{"formula": "orthorhombic Ni2SrO3", "sg": "Pmmn, #59", "xc": "PBE+U", "volume per atom [Å3/atom]": 14}
{"formula": "monoclinic Zn3CdO4", "sg": "Pm, #6", "case": "under uniaxial strain of +2% in the [010] direction", "xc": "HSE06@PBE", "calculated E_g^dir [eV]": 1.979, "expt.": "Zn3CdO4 (alloy, P63mc): band gap 2.46 eV (film, near-band-edge luminescence)"}
{"formula": "monoclinic CrPtSr3O6", "sg": "C2/c, #15", "xc": "PBE+U", "maximum spin magnetic moment on a single atom [μB]": 3.680}
{"formula": "monoclinic Li3PS2Se2", "sg": "P2_1, #4", "xc": "PET-OMAD-S (machine-learned potential)", "formation enthalpy [eV per atom]": -0.8}
{"formula": "tetragonal Zr2CaBaO6", "sg": "I-42m, #121", "case": "fixed BaSrZr2O6 cell", "xc": "DFT (PBE)", "calculated E_g^dir [eV]": 3.602}
{"formula": "monoclinic NbAlO4", "sg": "P2_1, #4", "xc": "DFT (PBEsol)", "remark": "doubtful", "harmonic mean of the directional hole effective masses [m_e]": 2.448}
{"formula": "orthorhombic TiHf2O6", "sg": "Immm, #71", "xc": "hybrid DFT (HSE06)", "calculated electronic band gap [eV]": 3.2}
{"formula": "Hf6Mn16Ge7", "sg": "Fm-3m", "xc": "DFT (PBE)", "formation enthalpy [eV per atom]": -0.3}
{"formula": "trigonal MgGeN2", "sg": "P3m1, #156", "xc": "PET-OMat-S+D3(BJ) (machine-learned potential)", "formation enthalpy [eV per atom]": -0.5}
{"formula": "MgCdZn2O4", "sg": "Cm", "xc": "DFT (PBE)", "formation enthalpy [eV per atom]": -1.6}
{"formula": "Ga3As2Sb", "sg": "P3m1", "case": "+2% biaxial strain in the (0001) plane", "xc": "DFT (PBE)", "lattice constant a [Å]": 4.265, "unit-cell edge length c [Å]": 20.30, "ρ_calc [g/cc]": 4.993, "mean nearest-neighbor separation [Å]": 2.531, "shortest bond length from Sb to its first coordination sphere [Å]": 2.644, "longest Sb bond length in the first coordination shell [Å]": 2.694}
{"formula": "hexagonal MoSiC2", "sg": "P6_3mc, #186", "case": "+2% (0001) biaxial strain, out-of-plane dimension fixed", "xc": "SevenNet-l3i5 (machine-learned potential)", "elastic strain energy [meV per atom]": 16.19, "direction-averaged in-plane stress σ_ip (positive for tension) [GPa]": 10.63}